Calculated properties

Within vdW-DF2, CdHgBe3Se5 [Imm2] (-2.4% uniaxial strain along [100]) is found to have a calculated band gap of 1.27 eV.
NbTaLi2Se6 [P4/m, tetragonal] (at 6 GPa) was studied in PET-OMat-S (machine-learned potential), where its volume equals 21.7 Å³/atom.
Within DFT (PBE), a sheet of ZrHf3Se7Te (in-plane strain: +2.4%, biaxial) is found to have an ionization energy of 5.21 eV.
Nb2W2Se7Te [Cm] (-1.5% biaxial strain in the (100) plane) was studied in DFT-LDA, where its volume equals 20.4 Å³/atom.
TaZnB4 [Pmmm] was studied in MACE-MPA-0 (machine-learned potential) (remark: doubtful: it relaxed to a cell whose proportions differ from the given one's by over 8%), where its energy of formation equals -0.13 eV/atom.
Within GFN1-xTB (tight binding), In4SbAs3 [Pmm2, orthorhombic] is found to have a volume of 29.6 Å³/atom.
TiHf2O6 [I4/mmm, tetragonal] (at 4 GPa) was studied in DFT (r2SCAN) (remark: doubtful), where its hole mass (harmonic mean over directions) equals 0.646 m_e.
Within hybrid DFT (HSE06), GeSi2 [I-4m2] is found to have a calculated band gap of 1.13 eV.
Within DFT (PBEsol), NiZnIn2 [P-3m1] is found to have a density of 7.828 g/cm³, a mean distance to the nearest neighbour of 2.521 Å, a lattice constant a of 4.246 Å, a lattice constant c of 4.805 Å and a mean distance from the In site to its 6 nearest neighbours of 2.737 Å.
Nb2CaBaO6 [P4/mmm, tetragonal] (ε_biax = -1.5% in the (110) plane) was studied in DFT (PBEsol), where its lattice constant a equals 4.031 Å, its lattice constant c equals 7.934 Å, its density equals 5.916 g/cm³, its mean distance to the nearest neighbour equals 2.149 Å, its shortest distance from Ca to its first shell of neighbours equals 2.767 Å and its longest distance from Ca to its first shell of neighbours equals 2.892 Å.
Ga2PAs [Cmm2] (-2% uniaxial strain along [100]) was studied in HSE06@PBE, where its calculated band gap equals 1.83 eV. As measured, unstrained Ga2PAs (alloy, F-43m) has a band gap of 2.0 eV (300 K).
GaCu2Ag3Ni2 [Pmmm, orthorhombic] (at 3 GPa) was studied in DFT (PBEsol), where its volume equals 13.2 Å³/atom.
rock salt barium selenide (+1.5% (001) biaxial strain, out-of-plane dimension fixed) was studied in r2SCAN+D3(BJ), where its energy relative to the unstrained cell equals 4.520 meV/atom and its mean in-plane stress, positive in tension equals 1.464 GPa.
Mg2Zn2SSe3 [P3m1] (+1% biaxial strain in the (0001) plane) was studied in PBE0@PBE, where its calculated smallest direct gap equals 3.625 eV.
Within revPBE, antiperovskite Fe3GaN [Pm-3m] (spins ferromagnetic) is found to have a spin polarisation near the Fermi level of -26.44 % and a largest spin moment on one atom of 1.818 μB.
Within WC, SnNbS4 [P3m1, trigonal] (at the lattice parameters of TiSnS4) is found to have a density of states within about 0.2 eV of the Fermi level of 0.397 states/eV per atom.
KNbO3 [Pm-3m] (-1.2% uniaxial strain along [111]) was studied in HSE03, where its calculated band gap equals 2.48 eV.
PdPtSi [F-43m, cubic] (uniaxial [001] strain of +3%) was studied in DFT (r2SCAN), where its volume equals 15.4 Å³/atom.
Within r2SCAN+D3(BJ), a sheet of SnSSe (in-plane strain: +3%, biaxial) (remark: doubtful) is found to have an electron affinity of 5.19 eV.
Within DFT-LDA, PbCdAg2 [Pmm2, orthorhombic] is found to have a density of states within about 0.2 eV of the Fermi level of 0.317 states/eV per atom and a mean Fermi velocity of 8.658 10⁵ m/s.
Na3SbAs2Cl2 [Fmm2] (at 3 GPa) was studied in DFT (PBEsol), where its lattice constant a equals 8.989 Å, its lattice constant b equals 11.51 Å, its lattice constant c equals 6.636 Å, its density equals 3.980 g/cm³, its mean distance to the nearest neighbour equals 2.746 Å and its shortest distance from Na to its first shell of neighbours equals 2.767 Å.
Within HSE06@PBE, Al2Ga3InAs6 [C2, monoclinic] is found to have a calculated band gap of 1.18 eV.
A sheet of MoSeTe (in-plane strain: -1.2%, biaxial) was studied in DFT-LDA (remark: doubtful), where its electron affinity equals 4.38 eV.
Within DFT (PBE), Ni3La7 [P6_3mc, hexagonal] (ε_biax = +2% in the (10-10) plane) is found to have a volume of 29.3 Å³/atom. Experimentally, unstrained Ni3La7 (P63mc) has a volume of 28.83 Å³/atom (diffraction).